Computed values

We ran PET-OMAD-S (machine-learned potential) on ZnCaO2 in Pmmn, #59 (+1.2% isotropic strain within the (001) plane) and found that its V/N is 12 A^3/atom.

When CuFe2Zr2 in C2/c, #15 is calculated with GGA-PBEsol, the V/N is 15 A^3/atom.

We ran GGA-PBEsol on PdF2 in Fm-3m and found that its V/N is 12 A^3/atom. Measurements on PdF2 (P42/mnm) find a volume of 13.64 Å³/atom (diffraction).

We ran r²SCAN on Pd5AuSn3 in P63/mcm (at 2.5 GPa) and found that its V/N is 17 A^3/atom.

We ran GGA-PBEsol on SnCo8 in I4/mmm, #139 (AFM, alternating (001) planes) and found that its V/N is 11 A^3/atom.

We ran r2SCAN+rVV10 on C2ZnN2S2 in C2/m (at 0.5 GPa) and found that its V/N is 16 A^3/atom.

We ran GFN1-xTB (tight binding) on B3AlNP3 in Amm2, #38 and found that its V/N is 12 A^3/atom.

When CaPd3Ge in Imma is calculated with HSE06 (remark: doubtful: it relaxed to a cell whose proportions differ from the given one's by over 8%), the V/N is 19 A^3/atom.

We ran r²SCAN on Al4SSe5 in C2/m, #12 and found that its V/N is 21 A^3/atom.

We ran optPBE-vdW on La2BaO2 in I4/mmm, #139 and found that its V/N is 34 A^3/atom.

We ran TPSS on GaAl3Os2 in C2, #5 and found that its V/N is 14 A^3/atom.

When C4H8N2S3 in P21, #4 (at 3 GPa) is calculated with r2SCAN+D4, the V/N is 10 A^3/atom.

When PtTi2Se6 in C2/m, #12 (at 6 GPa) is calculated with HSE06+D3(BJ), the V/N is 19 A^3/atom.

When PbSb2O6-type NiSb2O6 (at 3 GPa) is calculated with r²SCAN, the V/N is 11 A^3/atom.

We ran SCAN on TiC in P63/mmc, #194 (at 8 GPa) and found that its V/N is 10 A^3/atom. As measured, TiC (Fm-3m) at ambient pressure has a volume of 10.13 Å³/atom (diffraction).

We ran r2SCAN+SOC on NiAs-type BiPt and found that its V/N is 23 A^3/atom. When it is measured, the volume is 22.13 Å³/atom (diffraction).